Computed values

- grattarolaite (Fe₃PO₇) (R3m): LDA+U (remark: not the ground state) hole mass (harmonic mean over directions) 1.819 m_e, largest spin moment on one atom 4.297 μB [experiment: ordered moment 4.3 μB (rhombohedral, non-centrosymmetric, powder, for Fe)]
- CdMnSSe (Cm): optB88-vdW hole mass (harmonic mean over directions) 0.306 m_e, largest spin moment on one atom 4.505 μB
- ordered InTe₀.₅S₀.₅ (P2₁/m): PBEsol hole mass (harmonic mean over directions) 0.275 m_e, energy relative to the Fmmm order -13.02 meV/atom
- Mg₄SnZnO₆ (P2/m), pressurized to 2 GPa: PBEsol+D3(BJ) hole mass (harmonic mean over directions) 1.681 m_e
- Ga₃Al₂P₂Sb₃ (Imm2): PBEsol (remark: doubtful: the gap is so narrow that the bands may be inverted) hole mass (harmonic mean over directions) 0.129 m_e
- ordered AlP₀.₅As₀.₅ (Cm), pressurized to 6 GPa: PBEsol hole mass (harmonic mean over directions) 0.308 m_e
- NaCl-type NaI, under uniaxial strain of -4.5% in the [111] direction: r²SCAN hole mass (harmonic mean over directions) 0.782 m_e, energy relative to the unstrained cell 4.616 meV/atom, uniaxial stress, positive in tension -0.910 GPa
- Na2CuF4 (P21/c), +1.5% biaxial strain in the (100) plane: PBEsol (remark: doubtful) hole mass (harmonic mean over directions) 8.359 m_e
- Ga₂AlAs₃ (P3m1), with the lattice vectors of Ga₂AlP₃: LDA hole mass (harmonic mean over directions) 0.175 m_e
- BiScO3 (I4/mcm): PBE hole mass (harmonic mean over directions) 0.913 m_e
- PbWSe₄ (I4₁/a): r²SCAN+rVV10 hole mass (harmonic mean over directions) 0.734 m_e, shear modulus (Hill average) 7.91 GPa, Young's modulus (Hill average) 22.09 GPa, elastic constant C11 61.07 GPa, elastic constant C12 35.97 GPa
- Cu₂O (Pn3̄m), +1.2% biaxial strain parallel to (001): r²SCAN hole mass (harmonic mean over directions) 0.483 m_e, energy relative to the unstrained cell 0.719 meV/atom, mean in-plane stress, positive in tension 0.625 GPa [experiment: unstrained Cu2O (cuprite, Pn-3m): hole mass 0.66 m_e (cyclotron resonance)]
- h-BN (P6₃/mmc), +1% biaxial strain parallel to (0001), zero out-of-plane strain: rev-vdW-DF2 (remark: doubtful) hole mass (harmonic mean over directions) 1.186 m_e
- VTaO₄ (Cmc2₁): PBE+U (remark: doubtful) hole mass (harmonic mean over directions) 3.863 m_e
- ordered Ga₀.₇₅Al₀.₂₅N (Pm), -3% biaxial strain parallel to (001), zero out-of-plane strain: RPBE hole mass (harmonic mean over directions) 0.603 m_e
- MgAg₂SiS₄ (I4̄): MS2 hole mass (harmonic mean over directions) 1.188 m_e
- ordered Hf₀.₅Ti₀.₅O₂ (P4̄m2): TPSS (remark: doubtful) hole mass (harmonic mean over directions) 1.212 m_e
- GeHf₂O₆ (C222), +2% biaxial strain parallel to (100): PBE (remark: doubtful) hole mass (harmonic mean over directions) 2.779 m_e
- Ba3ZrSn2O9 (P4/mmm): r²SCAN hole mass (harmonic mean over directions) 1.804 m_e
- BiGaO3 (P63/mmc): PBE hole mass (harmonic mean over directions) 1.314 m_e, shear modulus (Hill average) 44.29 GPa, Young's modulus (Hill average) 120.3 GPa, elastic constant C11 170.0 GPa, elastic constant C12 109.7 GPa
- In₂Ga₂SSe₃ (P3m1): PBE+D3(BJ) hole mass (harmonic mean over directions) 0.305 m_e, shear modulus (Hill average) 16.79 GPa, Young's modulus (Hill average) 42.35 GPa, elastic constant C11 77.62 GPa, elastic constant C12 22.87 GPa
- Zn₅SSe₂Te₂ (Imm2), ε = -2.4% along [100], all other strain components zero: PBEsol hole mass (harmonic mean over directions) 0.217 m_e, energy relative to the unstrained cell 5.013 meV/atom, uniaxial stress, positive in tension -2.664 GPa
- In₈TeSSe₆ (Cm), +1.6% biaxial strain parallel to (100): r²SCAN hole mass (harmonic mean over directions) 0.185 m_e
- ordered Ba₀.₅Ca₀.₅O (P6̄m2): PBE hole mass (harmonic mean over directions) 0.913 m_e, shear modulus (Hill average) 27.70 GPa, Young's modulus (Hill average) 74.29 GPa, elastic constant C11 128.9 GPa, elastic constant C12 67.68 GPa